Computed values

| compound | symmetry | system | experiment | functional | remark | result |
|---|---|---|---|---|---|---|
| Sr2Ca2Sb2O | Imm2 | neutral Sr-on-Ca antisite (14-fold site), 35-atom cell | - | PBEsol | - | mean radial displacement of the defect's first coordination shell (positive outward) 0.099 Å; maximum host-atom displacement Δr_max 0.103 Å |
| Sc8AlInN10 | P-1 | - | - | MACE-MPA-0 (machine-learned potential) | - | GH 141.0 GPa; VRH-averaged elastic modulus E 342.2 GPa; frequency of the highest optical mode at Γ in the computed cell 627.6 cm^-1; energy of mixing ΔE_mix (reference states: Sc4InN5 and Sc4AlN5, both in space group C2/m) 4.738 meV atom⁻¹; Voigt-Reuss-Hill Poisson ratio ν_VRH 0.213; longitudinal sound velocity vl (polycrystalline) 9.066 km/s |
| rock-salt TiN | Fm-3m | Ta substituting for Ti, 1 in 16 | - | TPSS | doubtful: it includes the strain energy of another functional's geometry | energy of substitution 1.66 eV |
| WC-type NbN | - | Bi substituting for Nb, on 1 of 18 sublattice sites | - | PET-OMat-S (machine-learned potential) | - | energy of substitution 6.21 eV |
| Al2AsSb | Pmm2 | - | - | PET-OMat-S (machine-learned potential) | - | GH 33.28 GPa; VRH-averaged elastic modulus E 83.40 GPa; Voigt-Reuss-Hill Poisson ratio ν_VRH 0.253; HV (empirical estimate) 5.025 GPa; longitudinal sound velocity vl (polycrystalline) 5.084 km/s; transverse wave speed cT in a polycrystalline solid 2.923 km/s |
| scheelite-type NaO4I | I41/a | (001) surface, 8.8 Å film | - | PBEsol | - | ionization potential 8.22 eV |
| CuTaO3 (11-20) surface | R-3c | t_film = 5.2 Å | bulk CuTaO3 (R-3c): band gap = 2.23 eV (powder, diffuse reflectance) | PBEsol | - | theoretical lowest direct band-gap energy E_dir 2.063 eV |
| CdZnSe2 (11-20) surface | P3m1 | t_film = 12.4 Å | bulk CdZnSe2 (alloy, F-43m): band gap = 2.1 eV (experimental value quoted from Adachi's 2009 compilation) | r2SCAN | - | theoretical bandgap 1.92 eV |
| VN (1 1 0) surface | F-43m | t_film = 13.8 Å | - | PBE | - | N(E) within ~0.2 eV of EF 0.875 states/eV per atom |
| Mo2S3Se | P21/m | atomically thin sheet, number of layers: 2 | - | optB88-vdW | - | electron band mass 0.50 m0 |
| MgPbSSe (11-20) surface | R3m | t_film = 4.0 Å | - | PBE | - | electron affinity 2.84 eV |
| Ge2BiSbS5 | Cm | - | - | PET-OMat-S (machine-learned potential) | - | formation energy per atom -0.23 eV/atom |
| L12 Ag3Au | Pm-3m | - | - | LDA | - | N(E) within ~0.4 eV of EF 0.284 states/eV per atom |
| HfTiSi4 | F222 | - | - | PET-OMat-S (machine-learned potential) | - | atomic volume 15.3 Å³ per atom |
| alpha-NaS (10-10) surface | - | t_film = 11.0 Å | - | PBE0@PBE | - | ionization potential 4.75 eV |
| CsMgCl3 (10-10) surface | P63/mmc | t_film = 12.5 Å | bulk CsMgCl3 (P63/mmc): band gap = 8.5 eV | PBE0@PBE | - | theoretical bandgap 7.16 eV |